Simulation summary

* ordered Ga2Te1.5Se1.5 [P1, No. 1], under 6 GPa: PBEsol (remark: without LO-TO splitting) ω_max(Γ) 286 cm-1
* GeHfO8Sn2 [Cmmm, No. 65]: PBEsol (remark: without LO-TO splitting) ω_max(Γ) 778 cm-1
* tetragonal O3SrTi [I4/mcm, No. 140], ε_[100] = -1%, uniaxial: PBEsol0 calculated band gap 4.1 eV; vs measured: O3SrTi (perovskite, I4/mcm): band gap = 3.25 eV (single crystal, 8 K, time-gated photoluminescence)
* Al2As3Ga [C222, No. 21]: GFN1-xTB (tight binding) lowest zone-center optical phonon frequency (negative if imaginary) 55.67 cm-1
* C3HfNbW [I4mm, No. 107]: HSE06 ΔEf -0.5 eV per atom
* ordered Sn0.2Ge0.8 [R3m, No. 160], under 3 GPa: CHGNet 0.3.0 (machine-learned potential) (remark: doubtful: it relaxed to a cell whose proportions differ from the given one's by over 8%) cell volume per atom 25 Å^3/atom
* ordered La3Al0.5In0.5C [Fm-3m, No. 225]: PBEsol cell volume per atom 27 Å^3/atom
* Ca3MgSe4 [Imm2, No. 44]: LDA conduction-band effective mass 0.26 mₑ